First-principles data

| Formula | Symmetry | System | Functional | Remark | Result | experiment |
|---|---|---|---|---|---|---|
| Ag3AsS4 | Pmn21 | +4.5% shear strain between [100] and [010] | hybrid DFT (HSE06) | - | average nearest-neighbour interatomic distance 2.319 Å; shortest As–X distance (X in the first shell) 2.175 Å; largest As–ligand distance in the first coordination shell 2.192 Å | - |
| Ta5Nb4 | I4/mmm | +1.5% uniaxial strain along [001] | DFT (r2SCAN) | - | unit cell dimension a 9.862 Å; length of lattice vector c 3.354 Å; ρ_calc 12.99 g/cm³; average nearest-neighbour interatomic distance 2.854 Å; shortest Nb–X distance (X in the first shell) 2.837 Å; largest Nb–ligand distance in the first coordination shell 2.881 Å | - |
| TiSnTaSe₆ | P3m1 | - | optB88-vdW | doubtful: it includes the strain energy of another functional's geometry | formation energy per atom -0.72 eV/atom | - |
| Fe2Co7Pd3 | Cm | - | DFT (r2SCAN) | doubtful: it relaxed to a cell whose proportions differ from the given one's by over 8% | formation energy per atom -0.03 eV/atom | - |
| MgZn₅Se₂Te₄ | P3m1 | uniaxial [11̄00] strain of +1.5% | DFT (r2SCAN) | - | calculated VBM–CBM gap 1.21 eV | - |
| WAsS₅ | C2/c | cell parameters taken from WPS₅ | hybrid DFT (HSE06) | - | calculated VBM–CBM gap 0.00 eV | - |
| As₅P₃ | P1 | P1 configuration, 42% heteroatomic pairs | r2SCAN+D3(BJ) | - | ρ_calc 4.407 g/cm³; average nearest-neighbour interatomic distance 2.317 Å; unit cell dimension a 5.750 Å; unit cell dimension b 5.776 Å; length of lattice vector c 5.777 Å | - |
| Zn2P2O7 | P21/c | - | DFT (r2SCAN) | doubtful | directional harmonic mean hole mass ⟨1/mh*⟩⁻¹ 1.418 m0 | - |
| Rb₂UBr₆ | Fm3̄m | ε_biax = +4.5% in the (001) plane | PBEsol+SOC | doubtful | electronic density of states near the Fermi level (within about 0.2 eV) 0.691 states/eV per atom | - |
| TaMoW₂ | Fm3̄m | - | vdW-DF2 | without LO-TO splitting | highest Γ-point phonon frequency 202 cm-1 | - |
| Nb2AsP | Cm | +3% uniaxial strain along [001] | DFT-PBEsol | - | volume 16.5 Å^3/atom | - |
| Sr₃Sc₂O₆ | I4/mmm | - | hybrid DFT (HSE06) | - | formation energy per atom -3.23 eV/atom | - |
| Na₂HgSiS₃Se | Cm | - | DFT (r2SCAN) | - | formation energy per atom -0.88 eV/atom | - |
| Ti₂MnPt₂CuIn₂ | P4̄m2 | cell parameters taken from Ti₂MnPt₂CuAl₂ | MACE-MPA-0 (machine-learned potential) | - | elastic modulus C44 114.4 GPa; Hill-averaged Poisson ratio 0.417; aggregate compressional wave velocity VP 5.184 km s⁻¹; transverse wave speed cT in a polycrystalline solid 1.957 km s⁻¹; θD from the mean sound velocity 273.0 K | - |
| ZrPt3Se6Te2 | P3m1 | - | MS-PBEl | - | electronic density of states near the Fermi level (within about 0.4 eV) 0.282 states/eV per atom | - |
| NbFe₂ | Fd3̄m | antiferromagnetic order between adjacent (001) planes | DFT-PBEsol | - | electronic density of states near the Fermi level (within about 0.2 eV) 1.235 states/eV per atom; largest single-site spin moment (m_max) 0.721 Bohr magnetons; energy relative to the ferromagnetically initialized state 15.32 meV per Fe atom | - |
| C₁₀Br₈ | P2₁/c | - | rVV10 | - | volume 21.0 Å^3/atom | C10Br8 (Pbcn): volume = 20.44 Å³/atom (100 K, diffraction) |
| C₆Cl₄O₆Ru₂ | C2/m | under 2 GPa | r2SCAN+rVV10 | - | average electron effective mass 2.27 m0 | - |
| V₂TiSi₂C₅ | P3m1 | - | PET-OMat-S (machine-learned potential) | - | volume 11.5 Å^3/atom | - |
| NpH₃ | P3̄m1 | +3.6% (0001) biaxial strain, out-of-plane dimension fixed | DFT (r2SCAN) | doubtful: the result may have an error that comes from the set-up or the analysis | largest single-site spin moment (m_max) 3.068 Bohr magnetons | - |
| Fe₄O₅ | Cmcm | - | DFT (r2SCAN) | not the ground state | electronic density of states near the Fermi level (within about 0.4 eV) 0.382 states/eV per atom; spin polarisation in the vicinity of the Fermi level -99.79 %; largest single-site spin moment (m_max) 3.910 Bohr magnetons | - |
| C₁₈H₁₂N₂S₂ | P1̄ | under 4 GPa | r2SCAN+D3(BJ) | doubtful: the cell's symmetry or starting geometry may have kept it from a lower structure | relative volume change -15.90 % | - |
| BaAg2 | Cmmm | - | hybrid DFT (HSE06) | - | electronic density of states near the Fermi level (within about 0.4 eV) 0.387 states/eV per atom; Hill-averaged shear modulus GH 14.20 GPa; polycrystalline Young's modulus (Hill) 36.88 GPa; maximum zone-centre phonon frequency ω_max of the modelled cell 121.8 cm-1; Hill-averaged Poisson ratio 0.299; aggregate compressional wave velocity VP 2.794 km s⁻¹ | - |
| Fe₂Al₂Si | P3̄m1 | - | mBEEF | - | volume 12.7 Å^3/atom | - |